Calculated properties

formula, space group, system, measured, theory, remark, highest zone-center phonon frequency [cm⁻¹]
BiCu2LaO2Se2, "P4mm, No. 99", +1.5% biaxial strain in the (100) plane, -, DFT-r2SCAN, without LO-TO splitting, 425
SrMgAu2Sn2, P-3m1, -, -, DFT-HSE06, without LO-TO splitting, 191
V2Ta Laves phase, "Fd-3m, No. 227", -3% uniaxial strain along [110], -, DFT-HSE06, without LO-TO splitting, 335
SiSb2Se4, R-3m, -, -, r2SCAN+rVV10, without LO-TO splitting, 260
boron nitride, "Fmm2, No. 42", -, "BN (hexagonal, P63/mmc): highest zone-centre phonon 1370 cm⁻¹ (Lorentz oscillator parameters from literature infrared data)", BEEF-vdW, doubtful: it relaxed to a cell whose proportions differ from the given one's by over 8%; without LO-TO splitting, 1334
VAlSr2O6, "Fm-3m, No. 225", -, -, N12, without LO-TO splitting, 797
1T-tantalum diselenide, "P-3m1, No. 164", +1% uniaxial strain along [1-100], -, r2SCAN+D3(BJ), without LO-TO splitting, 267
Zn5MgS6, "Pmm2, No. 25", -, -, DFT-PBEsol, without LO-TO splitting, 371